ZnSb2O3Cl2 (Pnma): theory against experiment

Volume
- calculated, optB86b-vdW: 19.19 Å³/atom
- calculated, r²SCAN+D4: 19.16 Å³/atom
- calculated, r²SCAN+rVV10: 18.95 Å³/atom
- measured: 19.29 Å³/atom (298 K, diffraction)